Q: What does hybrid DFT (HSE06) give for LaBiOSe2 (P4/nmm)?
A: The calculated band gap is 1.02 eV.

Task: estimate the hybrid DFT (HSE06) result for K4CdAs2 (R-3m).
Answer: calculated band gap 1.24 eV

Task: estimate the derived from HSE06, and from the study of self-trapping (r2SCAN, with the carrier's self-interaction removed), with any spin-orbit correction result for MgZnO2 (Pna21).
Answer: calculated conduction band minimum relative to the small hole polaron level, with any spin-orbit correction to E_g 3.08 eV

Task: estimate the DFT (r2SCAN) result for Mo3RuB3 (Cmcm).
Answer: volume 10.9 Å³/atom

Q: What does DFT (r2SCAN) give for the (210) surface of Ho3TlN (Pm-3m)?
A: The E_vac − E_F is 3.38 eV.

Q: What does DFT (r2SCAN) give for FePt5Ga2 (Cmmm)?
A: The density ρ is 16.55 g cm⁻³, the decomposition energy (negative if stable) is 17 meV/atom, the cohesion energy is 5.34 eV atom⁻¹ and the DOS(E_F) is 0.27 per eV per atom.

Q: What does r2SCAN+rVV10 give for the (10-10) surface of CaGa2P2 (P63/mmc)?
A: The E_vac − E_F is 3.58 eV.

Q: What does hybrid DFT (HSE06) give for InP?
A: The calculated smallest direct band-gap energy E_g,dir is 1.35 eV.
In the lab, InP (F-43m) shows a band gap of 1.35 eV (cubic (-43m)).

Q: What does DFT (r2SCAN) give for a (110) slab of Bi12GeO20 (I23)?
A: The adsorption energy (E_ad) of an intact CH4 molecule with the exchange-correlation functional employed is -0.12 eV.

Task: estimate the DFT (r2SCAN) result for GdTiSbO6 (P312).
Answer: density ρ 6.10 g cm⁻³, decomposition energy (negative if stable) 15 meV/atom and cohesion energy 5.95 eV atom⁻¹

Task: estimate the HSE06+D3 result for wurtzite-derived Mg2PN3.
Answer: enthalpy of formation -1.15 eV atom⁻¹

Q: What does DFT (r2SCAN) give for Ti4Co3Ni9 (P-6m2)?
A: The shear elastic modulus is 101 GPa and the Young's modulus of elasticity is 259 GPa.

Q: What does a fit to the RPA's screening (on r2SCAN's bands) give for Zr3SnO8 (P1)?
A: The range-separation parameter of the model dielectric function is 1.46 Å⁻¹.

Q: What does DFT (r2SCAN) give for a (110) slab of NdGaSb2 (I-42d)?
A: The surface energy σ is 0.71 J/m^2.

Q: What does r2SCAN+rVV10 give for rock-salt CaTe (Fm-3m)?
A: The volume is 32.1 Å³/atom.
Experiment gives CaTe (Fm-3m) a volume of 31.93 Å³/atom (diffraction).

Q: What does DFT (r2SCAN) give for a (111) slab of Ho2CuS (Cmcm)?
A: The E_vac − E_F is 3.03 eV.

Task: estimate the DFT (r2SCAN) result for SrRhAs (P213).
Answer: bulk modulus 83 GPa

Task: estimate the DFT (r2SCAN) result for Pd32C (Pm-3m) (NM calculation).
Answer: volume 14.7 Å³/atom

Q: What does DD-RSH-CAM with spin-orbit coupling give for Mg5CdS6 (P31m)?
A: The calculated DD-RSH-CAM minimum direct gap minus fundamental gap is 0.00 eV.

Q: What does DFT (r2SCAN) give for a (010) slab of Ti3IrN (Imma)?
A: The surface energy σ is 2.52 J/m^2.

Q: What does DFT (r2SCAN) give for the (021) surface of Ca2Rh3Ge5 (Ibam)?
A: The E_vac − E_F is 4.07 eV.

Task: estimate the DFT (r2SCAN) result for a (010) slab of gasparite-(La) (LaAsO4).
Answer: surface energy σ 0.63 J/m^2

Task: estimate the r2SCAN+rVV10 result for Cu3GaS4 (I-42m).
Answer: calculated band gap 0.00 eV

Task: estimate the DFT (r2SCAN) result for LuNi2 Laves phase (Fd-3m).
Answer: bulk modulus 144 GPa